Formula & Space group & experiment & Method & Volume per atom [Å³/atom] \\
\hline
KTbIn2Cl6 & R3 & - & r2SCAN+rVV10 & 31 \\
BaCaCuS₃ & C2/m & - & DFT (r2SCAN) & 24 \\
C₉H₁₀NO₁₂Pr & P1̄ & - & r2SCAN+rVV10 & 9 \\
NdNi9In2 & P4/mbm & - & DFT (r2SCAN) & 14 \\
MgZr₂Rh₂ & P4/mbm & - & DFT (r2SCAN) & 19 \\
yavapaiite-type BaGe(PO₄)₂ & C2/m & volume = 12.95 Å³/atom (293 K, diffraction) & DFT (r2SCAN) & 13 \\
Ti₃InO & Cmcm & - & DFT (r2SCAN) & 15 \\
Ti4MnBi2 & I4/mcm & - & DFT (r2SCAN) & 20 \\
Ca₂BiSbO₆ & R3̄ & - & DFT (r2SCAN) & 14 \\
CuAu₄Si & P4/mmm & - & DFT (r2SCAN) & 18 \\
LaAuSi & P6̄m2 & - & DFT (r2SCAN) & 23 \\
CuCdF₅ & P1̄ & - & DFT (r2SCAN) & 13 \\